First-principles data

When PbGe (F-43m) (at 4 GPa) is calculated with DFT (LDA), the atomic volume is 28.5 Å3/atom.

When AgSrN (P42/mmc) is calculated with PET-MAD-S 1.6 (machine-learned potential), the atomic volume is 19.7 Å3/atom.

When H3Cu2O3Br (R-3m) is calculated with DFT-r2SCAN, the atomic volume is 11.0 Å3/atom.

When ordered Ga0.5Al0.5P (P3m1) (-1.6% uniaxial strain along [0001]) is calculated with GFN1-xTB (tight binding), the atomic volume is 21.7 Å3/atom.

As measured, TiO2 (P42/mnm) has a volume of 10.38 Å³/atom (diffraction). We ran DFT-PBEsol on TiO2 (titanium dioxide) (Fd-3m) and found that its atomic volume is 24.2 Å3/atom.

When Na4PNF2 (P3m1) is calculated with PET-MAD-S 1.6 (machine-learned potential), the atomic volume is 15.8 Å3/atom.

We ran DFT-r2SCAN on W3Ru (P2/m) and found that its atomic volume is 15.5 Å3/atom.

We ran DFT-PBE on Au4Cu5Sn3 (P3m1) and found that its atomic volume is 17.1 Å3/atom.

We ran r2SCAN+rVV10 on GeBiSbTe4 (R-3m) and found that its atomic volume is 31.8 Å3/atom.

We ran DFT-r2SCAN on Hg2SeTe (Pmmm) and found that its atomic volume is 26.1 Å3/atom.

When ordered Ga0.8Al0.2As0.6Sb0.4 (Cm) (-0.8% biaxial strain in the (001) plane) is calculated with SevenNet-l3i5 (machine-learned potential), the atomic volume is 25.8 Å3/atom.

We ran SCAN on ordered Ti0.5Hf0.5Si (Pmmm) and found that its atomic volume is 15.9 Å3/atom.

When CdTiNSb (P3m1) is calculated with DFT-PBE, the atomic volume is 23.4 Å3/atom.

When AlYSc2O6 (P4/mmm) is calculated with DFT-PBE, the atomic volume is 13.1 Å3/atom.

When ordered HgSnS1.5Te0.5 (Pmmm) is calculated with DFT-PBE, the atomic volume is 25.0 Å3/atom.

When Ir6Pt (R-3m) (+1% uniaxial strain along [0001]) is calculated with GFN1-xTB (tight binding), the atomic volume is 15.7 Å3/atom.